ordered Sc0.5Ga0.5N (Pna21, #33) by r²SCAN => formation energy per atom -1.23 eV atom⁻¹
ordered InSb0.5P0.5 (I-42d, #122) by HSE06+D3 => calculated minimum direct energy gap 0.99 eV, calculated band gap with SOC 0.86 eV, crystallographic density Dx 5.53 g/cm3, energy relative to competing phases 22 meV/atom
ordered Mg0.25Cd0.75Te (P-43m, #215) by r²SCAN+rVV10 => crystallographic density Dx 5.28 g/cm3, energy relative to competing phases 2 meV/atom, atomisation energy per atom 2.62 eV atom⁻¹
K4Hf5O12 (P-3m1, #164) by G0W0 with spin-orbit coupling => calculated VBM–CBM gap 5.39 eV
LiLaAs (P-6m2, #187) by r²SCAN+rVV10 => bulk modulus K 64 GPa
Ba5Sc6O14 (Cmc21), interstitial Na by the study of a defect (r²SCAN, against HSE06's band edges) => defect formation energy (DFE) with EF at the center of the band gap, under defect-favoring growth conditions -0.82 eV, midgap interstitial formation energy E_form relative to the elemental phase -0.82 eV
TiTe7S8O32 (P1, #1) by HSE => net magnetization 0.00 μ_B/atom
ordered Ge0.1875Si0.8125 (P1, #1), interstitial sodium atom by r²SCAN (remark: may include the filling of a band) => binding energy of a single interstitial Na atom -1.73 eV, voltage on addition of one Na atom -1.73 V
Ba3ZnNb2O9 (P-3m1, #164) by PBE0 => formation energy per atom -2.86 eV atom⁻¹
MoGe(100) surface (P213, #198) by the study of adsorption in HSE06+D4 (starting from r²SCAN's structures) => HSE06-D4 Ead of H -0.47 eV
SrLaNi8B2 (P6/mmm, #191) by GGA-PBEsol => formation energy per atom -0.34 eV atom⁻¹
KYP2O7 (Cmcm, #63) by an estimate of Ce³⁺'s light (r²SCAN+U ΔSCF and a learned potential's force constants) => predicted Stokes shift ΔS of the Ce³⁺ activator 0.14 eV, est. emission FWHM per band (Ce³⁺ doublet, 300 K) 158 meV
ordered ZnSe0.25S0.75 (R3m, #160) by r²SCAN+rVV10 => crystallographic density Dx 4.51 g/cm3, energy relative to competing phases 10 meV/atom, atomisation energy per atom 3.25 eV atom⁻¹
Cs2Se2 (Pbam, #55) by r²SCAN+rVV10 => formation energy per atom -1.18 eV atom⁻¹
GaSiO3 (I41/a, #88) by r²SCAN => calculated VBM–CBM gap 3.75 eV
In2Ta2NbS6 (R32, #155) by r²SCAN+rVV10 => crystallographic density Dx 6.17 g/cm3, energy relative to competing phases 15 meV/atom, atomisation energy per atom 5.38 eV atom⁻¹, electronic density of states at the Fermi level N(EF) 0.25 per eV per atom
MoRu6Al5 (Cmmm) by r²SCAN => net magnetization 0.00 μ_B/atom
Ca23Hf4SnO32 (Amm2, #38) by r²SCAN0 => net magnetization 0.00 μ_B/atom
Ti3V2O9 (C2/c) by HSE => V/N 10.3 Å³/atom
Ni3O4 (Cmmm, #65) by r²SCAN+U => maximum atomic magnetic moment μ_max 1.66 Bohr magnetons, magnetization 0.00 T, magnetic energy difference ΔE = E_other − EFM (lowest-energy other order) -105 meV per magnetic atom
SbSe (P-3m1), (0001) surface by r²SCAN+D4 => workfunction 4.84 eV
ordered Mg0.25Zn0.75Se (I-42m, #121) by r²SCANh => V/N 23.6 Å³/atom
Ag2CdGeTe2Se2 (C2), (100) surface by the study of adsorption in HSE06 (starting from r²SCAN+rVV10's structures) => H adsorption energy (HSE06) 1.18 eV
Ca2MnTaO6 (P21/m, #11) by r²SCAN => bulk modulus K 160 GPa